compound	space group	case	theory	remark	V/N [Å³ per atom]	observed
CuNiGe3O8	Cm, no. 8	-0.75% equibiaxial strain in (100)	HISS	-	10	-
SnSi2Ge3	P3m1	-	r2SCAN	-	24	-
Zr3Ti3MnCo2Pd3	Cmm2	-	SevenNet-l3i5 (machine-learned potential)	-	16	-
VWAgPt	Pmmm, no. 47	-	r2SCAN	-	15	-
rock-salt NaBr	Fm-3m	+2% uniaxial strain along [110]	PBEsol	-	26	unstrained NaBr (Fm-3m): volume = 26.65 Å³/atom (305 K, diffraction)
NiWO4	P-1	-	MACE-MPA-0 (machine-learned potential)	not the ground state	11	NiWO4 (P2/c): volume = 10.65 Å³/atom (diffraction)
K2GaH5	P4/mmm, no. 123	-	N12	-	15	-
Cd7Se5Te2	R-3m, no. 166	-	PET-MAD-S 1.6 (machine-learned potential)	-	24	-
HfCoNiSi2	I-4m2	-	HSE12	-	14	-
Ti4Ta4CrMo	P-1, no. 2	-	PBEsol	-	16	-
ThTeF2	Pmmn, no. 59	-	PBEsol	-	19	-
Ag2ZnSiS2Se2	Fmm2	-	PBEsol	-	22	-
Hg4ZnSeTe4	R3m, no. 160	-	PBEsol	-	32	-
1T-palladium diselenide	P-3m1, no. 164	under uniaxial strain of +1% in the [0001] direction	LDA	-	19	unstrained PdSe2 (Pbca): volume = 21.20 Å³/atom (diffraction)
Pt2Pd2Cd	Immm, no. 71	-	optPBE-vdW	-	16	-
Pd3Au	I4/mmm, no. 139	-	HSE12	-	16	-
Hf2Sn	I4/mmm, no. 139	-	r2SCAN	-	22	-
HfIrAg2	P4/mmm, no. 123	-	PBEsol	-	17	-
BaCaZnCd	F-43m	-	r²SCAN+rVV10	-	31	-
CuPb2As3	Cc, no. 9	+1.5% equibiaxial strain in (010)	r2SCAN	-	28	-
3R graphite (carbon)	-	-3.6% equibiaxial strain in (0001)	rev-vdW-DF2	-	8	unstrained C (R-3m): volume = 8.74 Å³/atom (diffraction)
cubic antiperovskite Mg3NSb	-	at a pressure of 4 GPa	r2SCAN	-	16	-
NaGaSn	P6_3/mmc, no. 194	-	LDA	-	26	-
Zr6WPt	I4/mmm, no. 139	-	r2SCAN	-	21	-